Calculated properties

- InSi2 (space group R-3m, No. 166), at the lattice parameters of InGa2: r²SCAN resistivity times mean free path, ρλ (in the basal plane) 12.61 10⁻¹⁶ Ω m², resistivity times mean free path, ρλ (along c) 10.47 10⁻¹⁶ Ω m²
- BiO6ScSr2 (space group I4/m, No. 87): r²SCAN+D3(BJ) lowest optical phonon at the zone centre (negative if imaginary) -82.77 cm⁻¹, mean electronic relative permittivity 4.357, long-wavelength refractive index (mean over directions) 2.087, birefringence (extraordinary less ordinary index) 0.026
- MgNiY2 (space group P4/mmm, No. 123), at the lattice parameters of Y2NiZn: rMS-RPBEl (remark: doubtful) mean Fermi velocity 4.008 10⁵ m/s
- Al6AsInP6 (space group R3m, No. 160): PET-MAD-S 1.6 (machine-learned potential) elastic constant C44 37.63 GPa, Poisson's ratio (Hill average) 0.262, Vickers hardness (empirical estimate) 6.442 GPa, longitudinal speed of sound in a polycrystal 6.690 km/s, transverse speed of sound in a polycrystal 3.798 km/s, elastic Debye temperature 451.7 K
- C2GeSi5 (space group Amm2, No. 38), at p = 4.5 GPa: r²SCAN lowest optical phonon at the zone centre (negative if imaginary) 83.37 cm⁻¹
- antiperovskite Ca3SnO (space group Pm-3m): GGA-PBEsol volume 22 Å³ per atom [experiment: volume 22.59 Å³/atom (diffraction)]
- CdCl6Na2Pb (space group R3, No. 146), +1.5% axial strain in the [1-100] direction: r²SCAN lowest optical phonon at the zone centre (negative if imaginary) 60.75 cm⁻¹, mean electronic relative permittivity 3.198, long-wavelength refractive index (mean over directions) 1.788
- Pt4Si3Ge (space group Pm): PET-OMAD-S (machine-learned potential) volume 15 Å³ per atom
- AgCo2Hf (space group P4/mmm, No. 123): rVV10 calculated band gap 0.0 eV
- GeMg2Se4 (space group I-42m, No. 121): GGA-PBEsol lowest optical phonon at the zone centre (negative if imaginary) 59.93 cm⁻¹, mean electronic relative permittivity 5.654, long-wavelength refractive index (mean over directions) 2.378, birefringence (extraordinary less ordinary index) 0.022
- Al3Ge2PtZr3 (space group P-62m, No. 189): mBEEF volume 17 Å³ per atom
- BaCaMo4O8 (space group Amm2), +3.6% uniaxial strain along [001], other dimensions held: DFT-LDA density of states within about 0.4 eV of the Fermi level 0.341 states/eV per atom
- Cu3S5SeY3 (space group P31m, No. 157): PET-OMat-S (machine-learned potential) (remark: without LO-TO splitting) top optical phonon 324 cm⁻¹
- Cu3VS2Te2 (space group Cmm2): GGA-PBEsol energy of formation -0.4 eV per atom
- ZrSe2 (space group R-3m): HSE calculated band gap 0.9 eV [experiment: ZrSe2 (P-3m1): band gap 1.2 eV]
- BaCdOSe (space group P63mc, No. 186): rMS-RPBEl calculated smallest direct gap 1.878 eV
- Al4As2PSb (space group I-42m, No. 121), +3% axial strain in the [100] direction: PET-OMat-S (machine-learned potential) energy relative to the unstrained cell 4.858 meV/atom, uniaxial stress, positive in tension 2.204 GPa
- CsIK2O (space group P4/mmm, No. 123): HSE12s calculated band gap 1.7 eV
- CLaRu2Zn2 (space group P4/mmm, No. 123): HSE density of states within about 0.2 eV of the Fermi level 0.357 states/eV per atom
- Al2BrCuS3 (space group Cm, No. 8): GGA-PBEsol static permittivity 8
- F6RbRhSr (space group P312, No. 149): PET-MAD-S 1.6 (machine-learned potential) shear modulus (Hill average) 16.00 GPa, Young's modulus (Hill average) 43.54 GPa, elastic constant C11 82.25 GPa, elastic constant C12 57.01 GPa, elastic constant C13 43.32 GPa, elastic constant C33 49.65 GPa
- NiSiTa (space group F-43m, No. 216), at p = 15 GPa: r²SCAN (remark: without LO-TO splitting) top optical phonon 346 cm⁻¹
- BiYZr (space group P4/nmm, No. 129): HSE lowest optical phonon at the zone centre (negative if imaginary) 68.45 cm⁻¹
- NiCu2Sn (space group P4/mmm): r²SCAN density 9.380 g/cm³, mean distance to the nearest neighbour 2.624 Å, lattice constant a 3.711 Å, lattice constant c 3.914 Å, mean distance from the Sn site to its 12 nearest neighbours 2.673 Å
- Mg2S4TeZn3 (space group R3m, No. 160), under biaxial strain of +1.5% in the (0001) plane: SevenNet-0 (machine-learned potential) lowest optical phonon at the zone centre (negative if imaginary) 19.96 cm⁻¹
- Ag2Br2HgI2 (space group P1, No. 1), (010)-plane biaxial strain: +1.5%, cell clamped out of plane: HSE calculated smallest direct gap 2.323 eV
- AgGa2SnSr (space group Imm2, No. 44): MGGAC density of states within about 0.2 eV of the Fermi level 0.311 states/eV per atom
- CoV2 (space group I4/mcm, No. 140): WC density of states within about 0.4 eV of the Fermi level 1.199 states/eV per atom
- SnZnSe2 (space group P63mc): GW (G₀W₀@HSE06) calculated band gap 1.0 eV
- Ga2SSeTe2Zn (space group P1, No. 1): MS-B86bl energy of formation -0.5 eV per atom
- AlIrLiTa (space group F-43m, No. 216): GGA-PBEsol elastic constant C44 145.6 GPa, Poisson's ratio (Hill average) 0.266, longitudinal speed of sound in a polycrystal 5.301 km/s, transverse speed of sound in a polycrystal 2.995 km/s, elastic Debye temperature 409.2 K
- Al3BaCu6Sr2 (space group C2/m, No. 12): MACE-MPA-0 (machine-learned potential) bulk modulus 46 GPa